First-principles data

1. Hf4AuZnN2 (P-6m2, No. 187): HISS+SOC atomic volume 15.7 Å^3/atom
2. Zn3Ru (P63/mmc, No. 194): DFT-HSE06 atomic volume 13.7 Å^3/atom [expt.: Zn3Ru (I4/mmm): volume = 13.80 Å³/atom (293 K, diffraction)]
3. PtNiCuAl3 (P3m1, No. 156), -2.4% uniaxial deformation along [1-100]: DFT-HSE06 atomic volume 13.0 Å^3/atom
4. Cs2LiBiBr6 (Fm-3m): DFT-r2SCAN atomic volume 35.0 Å^3/atom
5. YScPd2 (Fm-3m, No. 225): SCAN atomic volume 19.4 Å^3/atom
6. Sr5Te2S2Se (C2/m): SevenNet-0 (machine-learned potential) atomic volume 32.6 Å^3/atom
7. NbRh3Ge2 (P4/mmm): DFT-PBEsol atomic volume 14.3 Å^3/atom
8. NbVF6 (I4/mmm), +3% biaxial strain in the (001) plane: MACE-MPA-0 (machine-learned potential) atomic volume 18.0 Å^3/atom